Simulation summary

Calculations on mercuric selenide (space group P3<sub>2</sub>21) (+2.4% uniaxial strain along [1-100]) with HSE06 hybrid DFT yield a volume of 29.8 Å³/atom. In the lab, unstrained HgSe (F-43m) shows a volume of 28.15 Å³/atom (diffraction). Calculations on NaCl-type plutonium monoarsenide with MACE-MPA-0 (machine-learned potential) yield a longitudinal speed of sound in a polycrystal of 3.561 km/s, a transverse speed of sound in a polycrystal of 2.094 km/s and an elastic Debye temperature of 235.8 K. With HISS, we obtain for Ir<sub>2</sub>PtAl<sub>3</sub> (space group Cmmm) (remark: doubtful: the average over energy may be far from the value at the Fermi level itself, and can even change the other way) a density of states within about 0.2 eV of the Fermi level of 0.166 states/eV per atom. With MACE-MPA-0 (machine-learned potential), we obtain for LuCuO<sub>2</sub> (space group R-3m) (-2.4% uniaxial strain along [1-100], other dimensions held) an energy relative to the unstrained cell of 5.287 meV/atom and a uniaxial stress, positive in tension of -4.860 GPa. With PBEsol+DMFT, we obtain for CrCu<sub>3</sub>Al<sub>2</sub> (space group Cmmm) a largest lasting moment of a d shell in the paramagnet of 3.716 μB and a largest instantaneous moment of a d shell of 3.897 μB. With DFT (PBEsol), we obtain for Ir<sub>2</sub>InB (space group Cmcm) (+1% uniaxial strain along [010], other dimensions held) (remark: doubtful: the average over energy may be far from the value at the Fermi level itself, and can even change the other way) a density of states within about 0.2 eV of the Fermi level of 0.316 states/eV per atom. Calculations on BaSr3O4 (space group Pm-3m) with HSE06 hybrid DFT yield a volume of 18.2 Å³/atom. Calculations on C<sub>28</sub>H<sub>24</sub>N<sub>2</sub>O<sub>4</sub>S<sub>4</sub> (space group P-1) (at 1.5 GPa) with PET-MAD-S 1.6+D3(BJ) (machine-learned potential) yield a volume of 9.3 Å³/atom. In experiments on C28H24N2O4S4 (P-1) at ambient pressure, the volume is 10.78 Å³/atom (296 K, diffraction).